How well do first-principles methods describe CH3NdO7S (P43)?

### Volume
| source | value | notes |
|---|---|---|
| expt. | 10.93 Å³/atom | 293 K, diffraction |
| expt. | 10.94 Å³/atom | 296 K, diffraction |
| r2SCAN+rVV10 | 10.54 Å³/atom | calculated |